Simulation summary

With MACE-MPA-0 (machine-learned potential), we obtain for trigonal CGePb (P3m1) a formation enthalpy of 0.85 eV atom⁻¹.

Calculations on monoclinic GeN8Si3Sn2 (Pm) with SevenNet-0 (machine-learned potential) yield a formation enthalpy of -0.45 eV atom⁻¹.

With DFT-r2SCAN, we obtain for tetragonal HfN2Ti (P4/mmm) a formation enthalpy of -1.97 eV atom⁻¹.

Calculations on tetragonal O6Pb2SnTa (P4/mmm) with DFT-PBEsol yield a formation enthalpy of -1.74 eV atom⁻¹.

Calculations on NiBe3 (Pm-3m) with DFT-r2SCAN yield a formation enthalpy of -0.26 eV atom⁻¹.

With DFT-r2SCAN, we obtain for monoclinic C3HfN3Zr5 (Cm) a formation enthalpy of -1.60 eV atom⁻¹.

Calculations on monoclinic GeN8Si5 (Pm) with DFT (LDA) (remark: doubtful: it includes the strain energy of another functional's geometry) yield a formation enthalpy of -1.29 eV atom⁻¹.

Calculations on hexagonal In2MgO6Sn (P-6m2) with DFT-r2SCAN (remark: doubtful: it includes the strain energy of another functional's geometry) yield a formation enthalpy of -1.88 eV atom⁻¹.

Calculations on full-Heusler Ga2IrLi with MACE-MPA-0 (machine-learned potential) yield a formation enthalpy of -0.51 eV atom⁻¹.

With SevenNet-0 (machine-learned potential), we obtain for CsAg2In2As3 (P-4m2) a formation enthalpy of -0.19 eV atom⁻¹.

With DFT-r2SCAN, we obtain for rhombohedral CHfNW (R3m) a formation enthalpy of -0.82 eV atom⁻¹.

With PBE+D3, we obtain for trigonal In4PbTe7 (P-3m1) (remark: doubtful: it includes the strain energy of another functional's geometry) a formation enthalpy of -0.29 eV atom⁻¹.

Calculations on Mn3CuP4O16 (Pm) with PBE+U yield a formation enthalpy of -2.30 eV atom⁻¹.

With DFT-PBEsol, we obtain for Ti3Pt3Ge2Si (C2221) a formation enthalpy of -0.94 eV atom⁻¹.

With SevenNet-0 (machine-learned potential), we obtain for trigonal Bi2GeIn2Te7 (P-3m1) (remark: doubtful: it includes the strain energy of another functional's geometry) a formation enthalpy of -0.26 eV atom⁻¹.

Calculations on orthorhombic Se8SnTaW2 (Pmm2) with DFT (LDA) (remark: doubtful: it includes the strain energy of another functional's geometry) yield a formation enthalpy of -0.41 eV atom⁻¹.

Calculations on tetragonal Al4CuPt (I422) with DFT-PBE yield a formation enthalpy of -0.45 eV atom⁻¹.

With MACE-MPA-0 (machine-learned potential), we obtain for tetragonal BrClInNa (P4mm) a formation enthalpy of -1.25 eV atom⁻¹.

With DFT-r2SCAN, we obtain for hexagonal AsC2ClCo4 (P-6m2) a formation enthalpy of 0.20 eV atom⁻¹.

Calculations on BrCsI2Pb perovskite (P4/mmm) with DFT-r2SCAN yield a formation enthalpy of -1.40 eV atom⁻¹.

Calculations on Sr2ZrSnO6 (P4/mmm) with SevenNet-l3i5 (machine-learned potential) yield a formation enthalpy of -2.69 eV atom⁻¹.

Calculations on cubic perovskite KNbO3 with DFT-PBEsol yield a formation enthalpy of -2.60 eV atom⁻¹. Experiment gives KNbO3 (orthorhombic perovskite, Amm2) a formation enthalpy of -1336 kJ/mol (powder, 298 K, oxide melt solution calorimetry with thermochemical cycle).

With MACE-MPA-0+D3(BJ) (machine-learned potential), we obtain for rhombohedral Cl2NaO8Rb (R3m) a formation enthalpy of -0.80 eV atom⁻¹.

With DFT-PBE, we obtain for monoclinic As2AuGaZn (P2/m) a formation enthalpy of 0.05 eV atom⁻¹.